Simulation summary

ordered Ba0.25Sr0.75Si2 (space group R32, #155)
functional: DFT-PBEsol
V/N: 23.3 A^3/atom

TaPt (space group Cmcm, #63)
functional: EAM (force field)
V/N: 17.0 A^3/atom

Ga4PBi2Sb (space group R3m)
functional: DFT (LDA)
V/N: 27.0 A^3/atom

InGa4N3As2 (space group R3m)
functional: vdW-DF2
V/N: 18.5 A^3/atom

infinite-layer SrCuO2
functional: DFT-PBEsol
V/N: 13.0 A^3/atom

ordered Cs0.5Li0.5CuBr2 (space group I222, #23), uniaxially strained by -0.5% along [100]
functional: vdW-DF3-opt1
V/N: 29.7 A^3/atom

tetragonal scheelite bismuth vanadate (space group I41/a, #88), uniaxially strained by -1% along [001]
functional: DFT-PBEsol
V/N: 12.5 A^3/atom
experiment: unstrained BiVO4 (Pbcn): volume = 13.44 Å³/atom (diffraction)

CoNiHg2 (space group P4/mmm, #123)
functional: DFT-PBEsol
remark: not the ground state; doubtful: it relaxed to a cell whose proportions differ from the given one's by over 8%
V/N: 14.7 A^3/atom

SrNb2Cu2 (space group I4/mmm, #139)
functional: DFT-PBEsol
V/N: 19.3 A^3/atom

ordered Zn0.5Cd1.5As2O7 (space group C2, #5)
functional: DFT-PBEsol
V/N: 13.2 A^3/atom

Al4SbBi3 (space group P-43m, #215)
functional: PET-OMAD-S (machine-learned potential)
V/N: 31.3 A^3/atom

Al3P2As (space group I-4m2, #119), +3% (001) biaxial strain
functional: GFN1-xTB (tight binding)
V/N: 22.0 A^3/atom

Zr2Au4ZnAl (space group P-3m1, #164)
functional: DFT-HSE06
V/N: 18.4 A^3/atom

MgZrIrIn (space group F-43m, #216), uniaxially strained by -1.5% along [110]
functional: DFT (LDA)
V/N: 17.1 A^3/atom

rhombohedral Ba2BiSbO6, -1% (0001) biaxial strain
functional: PBEsol+D3(BJ)
V/N: 15.4 A^3/atom
experiment: unstrained Ba2BiSbO6 (R-3): volume = 15.66 Å³/atom (diffraction)

Na2ThBr6 (space group P-31m, #162)
functional: r2SCAN+D3(BJ)
V/N: 33.0 A^3/atom

LaY2Cu (space group P4/mmm, #123)
functional: SCAN
V/N: 27.9 A^3/atom

Ta2Al (space group I4/mmm, #139)
functional: r2SCAN+SOC
V/N: 17.3 A^3/atom

Ir5Ru3 (space group P4/mmm)
functional: DFT-PBEsol
V/N: 13.8 A^3/atom

TaMoCo2 (space group Cmmm)
functional: DFT-PBEsol
V/N: 13.0 A^3/atom

BaMgAsBr (space group P4/nmm, #129)
functional: PET-MAD-S 1.6 (machine-learned potential)
V/N: 29.7 A^3/atom

platinum silicide (space group P4/nmm, #129)
functional: MS2
V/N: 14.2 A^3/atom
experiment: PtSi (Pnma): volume = 14.79 Å³/atom (diffraction)

KRhSe2 (space group R3m, #160)
functional: rev-vdW-DF2
V/N: 23.4 A^3/atom

ilmenite-type sodium manganese trichloride
functional: HISS
V/N: 23.6 A^3/atom
experiment: volume = 23.36 Å³/atom (diffraction)

TaRhNiAu (space group I-4m2, #119)
functional: optB88-vdW
V/N: 15.0 A^3/atom

Ga2O3 (space group R3m)
functional: DFT-PBEsol
V/N: 10.3 A^3/atom
experiment: Ga2O3 (C2/m): volume = 10.44 Å³/atom (273 K, diffraction)

AuInTe4 (space group C2/m, #12), +3% (001) biaxial strain
functional: DFT-HSE06
remark: doubtful: the cell's symmetry or starting geometry may have kept it from a lower structure
V/N: 29.6 A^3/atom

Zr3Ti6CN2 (space group C2/m), +1.6% biaxial strain in the (001) plane
functional: DFT-r2SCAN
V/N: 15.7 A^3/atom

SrCuAl3 (space group Fmm2, #42)
functional: DFT-r2SCAN
V/N: 20.2 A^3/atom

Y3PdLi2 (space group P4/mmm, #123)
functional: DFT-r2SCAN
V/N: 24.3 A^3/atom

MgMnGe (space group P4/nmm)
functional: r2SCAN+rVV10
V/N: 17.4 A^3/atom
experiment: volume = 17.14 Å³/atom (diffraction)

In2PbCl2Br2 (space group C2/m, #12)
functional: DFT (LDA)
remark: doubtful: it relaxed to a cell whose proportions differ from the given one's by over 8%
V/N: 29.9 A^3/atom